Compound	Symmetry	System	Functional	Remark	Result	measured
chalcopyrite BeGeP₂ (101) surface	-	-	r²SCAN	-	γ_surf 1.16 J m⁻²	-
Li₅Ni₂CoMn₂O₁₀ (2-21) surface	P1, no. 1	-	r2SCAN+U+rVV10	-	electron affinity χ from a semilocal functional 3.57 eV; E_vac − E_VBM (semilocal DFT) 5.30 eV	-
AlO	Pnnm, no. 58	-	r²SCAN	-	magnetic moment 0.00 μB/atom	-
As₂TeSe₂	P2₁/c, no. 14	-	r²SCAN	-	calculated energy gap 1.49 eV	As2TeSe2 (amorphous): optical gap 1.0 eV (298 K, photon energy where absorption coefficient is about 8 cm-1, optical transmission)
Cd4ZnS5	R3m	-	DD-RSH-CAM with spin-orbit coupling	-	calculated difference between the lowest direct and fundamental band gaps (E_dir − Eg) in DD-RSH-CAM 0.00 eV	-
Y₂TaRu₅B₂	P4/mbm, no. 127	-	r²SCAN	-	volume 14.4 Å3/atom	-
Y₃Pt₂In₃ (11-21) surface	P-62m, no. 189	-	r²SCAN	on the YPt side of (11−21), S next to Y, H to Pt and Y	activation barrier Ea for H₂S(ads) dissociation calculated with the r2SCAN functional 0.02 eV; r2SCAN final-state (FS) energy of H₂S split into neighbouring adsorbates -1.96 eV; transition-state energy ETS for dissociative adsorption of H₂S (r²SCAN) -0.657 eV	-
Ag₂ZnSiTe₄	I-4, no. 82	-	HSE06	-	bulk modulus calculated with the HSE06 hybrid functional 44 GPa; shear modulus (HSE06) 18 GPa; modulus of elasticity (HSE06) 47 GPa	-
Cu₃SbTe₄	I-42m, no. 121	-	HSE06	-	volume 28.2 Å3/atom	-
ScFe3Si2	P6/mmm	(20-21) surface	r²SCAN	-	r²SCAN adsorption energy of O -2.067 eV	-
Sc₂Au (012) surface	Pnma, no. 62	-	PBEsol	-	WF 3.44 eV	-
orthorhombic SrNbO₃	-	chlorine interstitial	r²SCAN	with the framework broken	binding energy of a single interstitial Cl atom -1.11 eV	-
RbZr₅S₈	C2/m, no. 12	-	r²SCAN	-	density ρ 4.24 g/cm³; decomposition energy ΔEd (compound minus competing phases) 15 meV per atom; cohesive energy (E_coh) 5.61 eV per atom; total DOS at the Fermi energy 0.45 per eV per atom	-
CON₂S₂	P2₁2₁2₁, no. 19	-	r2SCAN+rVV10	-	volume 17.2 Å3/atom	-
CuMg₂InTe₄ (102) surface	I-42m, no. 121	-	the study of adsorption in HSE06 (starting from r2SCAN+rVV10's structures)	-	HSE06 ΔE_ads(O) 0.95 eV; HSE06 ΔE_ads(S) 0.27 eV; difference in adsorption energies (O minus S) at the HSE06 level 0.68 eV	-
Sc2SnO5	C2/c	-	r²SCAN	-	electronic contribution to the dielectric constant from r2SCAN 3.99	-
Zn₂SiO₄-III	-	-	HSE06	-	volume 12.6 Å3/atom	Zn2SiO4 (R-3): volume 12.46 Å³/atom (diffraction)
Mn₇Si₃O₁₄	P2₁, no. 4	-	r2SCAN+U	-	ΔEf -2.42 eV per atom	-
TcCo₅In₂	I4/mmm, no. 139	-	r²SCAN	-	density ρ 9.40 g/cm³; decomposition energy ΔEd (compound minus competing phases) 192 meV per atom; cohesive energy (E_coh) 4.18 eV per atom; total DOS at the Fermi energy 0.52 per eV per atom	-
NbBe₄ (001) surface	I4/mmm, no. 139	-	r²SCAN	-	γ_surf 2.78 J m⁻²	-
tetragonal Na₃SbS₄	-	-	r²SCAN	-	electronic contribution to the dielectric constant from r2SCAN 4.39	-
V₃AlH₃	Pm-3n, no. 223	-	r²SCAN	-	volume 8.9 Å3/atom	-
double perovskite NaLaMgTeO₆	-	-	r2SCAN+rVV10	-	volume 12.0 Å3/atom	-
Zn₁₂Ge₅O₂₁(SO₃)	P1, no. 1	(001)-oriented surface	r²SCAN	-	γ_surf 0.96 J m⁻²	-